According to revTPSS, Zn2CdHgS3Se (space group Amm2) (+2.25% biaxial strain in the (100) plane, other dimensions held) has a calculated minimum vertical band gap of 0.537 eV.

According to HSE12s, PbIrNb (space group No. 216) has a calculated minimum vertical band gap of 1.954 eV.

According to HISS, Cd2YAsO6 (space group No. 146) has a calculated minimum vertical band gap of 4.689 eV, a hole effective mass mh* harmonically averaged over directions of 2.570 m0, a Voigt–Reuss–Hill shear modulus of 83.60 GPa, an isotropic Young's modulus in the Voigt–Reuss–Hill (VRH) scheme of 216.9 GPa, a C11 of 341.5 GPa and a C12 of 150.2 GPa.

According to r2SCANh, InScK2O4 (space group No. 10) has a calculated minimum vertical band gap of 4.627 eV.

According to mBJ, LaGeN2F (space group No. 63) (-0.8% uniaxial strain parallel to [100]) has a calculated minimum vertical band gap of 2.564 eV.

According to PBEsol0, Al2Cs2P2S (space group No. 12) has a calculated minimum vertical band gap of 3.463 eV.

At the GW (G0W0@r2SCAN) level, InSc2N3 (space group No. 164) shows a calculated minimum vertical band gap of 3.311 eV.

Experimentally, unstrained ZrSe2 (P-3m1) has a smallest direct gap of 1.61 eV. At the HSEsol level, ZrSe2 (space group R-3m) (+1.5% biaxial strain in the (0001) plane, other dimensions held) shows a calculated minimum vertical band gap of 1.839 eV.

According to PBE0, Ca2LaTaO6 (space group R-3) (+1.6% biaxial strain in the (0001) plane, other dimensions held) has a calculated minimum vertical band gap of 6.026 eV.

At the HSE level, ordered K0.5Na0.5ZnAs (space group No. 164) (in the KNaZn2P2 lattice) shows a calculated minimum vertical band gap of 1.511 eV.

At the r²SCAN level, Sc2GeO5 (space group No. 36) shows a calculated minimum vertical band gap of 4.280 eV.

At the LDA level, TaLaBa2O6 (space group No. 148) (-1% (0001) biaxial strain) shows a calculated minimum vertical band gap of 3.729 eV.

According to WC, GaYO2S (space group No. 99) (in the YAlO2S lattice) has a calculated minimum vertical band gap of 2.266 eV.

In experiments on Al2GaN3 (alloy, P63mc), the band gap is 4.87 eV (film, optical transmittance and reflectance). According to r²SCAN, Al2GaN3 (space group No. 164) ([0001]–[1-100] shear strain: +2.4%) has a calculated minimum vertical band gap of 4.604 eV.

At the SCAN level, IrAgS2 (space group No. 166) (in the NaIrS2 lattice) shows a calculated minimum vertical band gap of 0.808 eV.

According to LDA, PbSrTeO6 (space group No. 149) has a calculated minimum vertical band gap of 1.897 eV.

According to HSE, AgBaP (space group No. 187) (-4.5% strain along the [0001] axis, no transverse cell relaxation) has a calculated minimum vertical band gap of 1.530 eV, a total energy per atom referenced to zero strain of 16.16 meV per atom and a uniaxial stress σ (positive in tension) of -4.415 GPa.

At the SCAN+rVV10 level, CdGa4P4Se (space group R3m) (+1% uniaxial strain along [0001]) shows a calculated minimum vertical band gap of 1.463 eV.

At the GGA-PBEsol level, ZnLi2GeTe4 (space group No. 82) shows a calculated minimum vertical band gap of 1.276 eV.

When YVO4 (zircon, I41/amd) at ambient pressure is measured, the band gap is 3.8 eV (single crystal, optical absorption and reflectance). At the r²SCAN level, wakefieldite (yttrium vanadate) (at a pressure of 1.5 GPa) shows a calculated minimum vertical band gap of 3.311 eV.

According to HSE, Al2B3N5 (space group No. 44) has a calculated minimum vertical band gap of 4.612 eV.

At the HSE level, ordered Sc0.25Ga0.25Al0.5N (space group No. 111) ((001) in-plane biaxial strain of +1.5%, no out-of-plane cell relaxation) shows a calculated minimum vertical band gap of 4.433 eV.

According to r²SCAN, germanium disulphide (space group No. 122) (+2.4% strain along the [110] axis, no transverse cell relaxation) has a calculated minimum vertical band gap of 3.152 eV.

According to r²SCAN, CuYTe2 (space group No. 156) has a calculated minimum vertical band gap of 1.662 eV.